Calculated properties

1. MoAs2 (molybdenum diarsenide) (space group P63/mmc): r²SCAN density 7.126 g cm⁻³, nearest-neighbor distance averaged over all atoms 2.445 angstrom, cell parameter a 3.491 angstrom, c 10.85 angstrom, mean bond length between the Mo site and its 6 nearest neighbours 2.518 angstrom
2. HfSnTe4 (space group P-1): r2SCAN+D3(BJ) density 6.859 g cm⁻³, nearest-neighbor distance averaged over all atoms 2.895 angstrom, average nearest-neighbor distance around Te (CN = 3) 2.925 angstrom
3. WMoTaC3 (space group P-6): r²SCAN density 12.81 g cm⁻³, nearest-neighbor distance averaged over all atoms 2.209 angstrom, cell parameter a 5.115 angstrom, c 2.841 angstrom, mean bond length between the Ta site and its 6 nearest neighbours 2.245 angstrom
4. As1 La4 (space group Pm-3m): r²SCAN density 5.217 g cm⁻³, nearest-neighbor distance averaged over all atoms 3.170 angstrom, cell parameter a 5.855 angstrom, average first-shell bond length around the La site 3.736 angstrom
5. Ca1 F1 N1 Sr1 (space group R3m): HSE density 3.723 g cm⁻³, nearest-neighbor distance averaged over all atoms 2.507 angstrom, cell parameter a 3.616 angstrom, c 19.00 angstrom, mean bond length between the Ca site and its 3 nearest neighbours 2.403 angstrom
6. TiAl3 (titanium trialuminide) (space group P-1): GGA-PBEsol density 3.435 g cm⁻³, nearest-neighbor distance averaged over all atoms 2.696 angstrom, average nearest-neighbor distance around Ti (CN = 12) 2.810 angstrom; vs measured: TiAl3 (I4/mmm): density 3.4 g/cm³
7. NaClF2 (space group C2/m): GGA-PBEsol density 2.380 g cm⁻³, nearest-neighbor distance averaged over all atoms 1.994 angstrom, cell parameter a 6.462 angstrom, lattice parameter b 3.717 angstrom, c 5.772 angstrom, conventional unit-cell parameter β 103.9 °
8. La3ZnN3 (space group P4/mmm): r²SCAN density 6.847 g cm⁻³, nearest-neighbor distance averaged over all atoms 2.279 angstrom, cell parameter a 3.778 angstrom, c 8.903 angstrom, mean bond length between the Zn site and its 2 nearest neighbours 1.942 angstrom
9. Au1 O6 Sr2 Y1 (space group Fm-3m): r²SCAN density 6.574 g cm⁻³, nearest-neighbor distance averaged over all atoms 2.177 angstrom, cell parameter a 8.257 angstrom, mean bond length between the Sr site and its 12 nearest neighbours 2.921 angstrom
10. K2AuF (space group R-3m): r²SCAN density 4.692 g cm⁻³, nearest-neighbor distance averaged over all atoms 2.864 angstrom, cell parameter a 4.043 angstrom, c 22.06 angstrom, mean bond length between the K site and its 3 nearest neighbours 2.740 angstrom
11. Sb2O3 (antimony trioxide) (space group Pccn): r²SCAN density 5.658 g cm⁻³, nearest-neighbor distance averaged over all atoms 1.999 angstrom, cell parameter a 5.027 angstrom, c 5.438 angstrom, average nearest-neighbor distance around Sb (CN = 5) 2.244 angstrom; vs measured: density 5.7 g/cm³ (orthorhombic, approximate), a = 4.911, b = 12.464, c = 5.412 Å (diffraction, on the paper's own axes)
12. Cd1 S1 Se2 Zn2 (space group Imm2): r²SCAN density 5.091 g cm⁻³, nearest-neighbor distance averaged over all atoms 2.441 angstrom, cell parameter a 4.022 angstrom, lattice parameter b 4.051 angstrom, c 17.34 angstrom, mean bond length between the Cd site and its 4 nearest neighbours 2.586 angstrom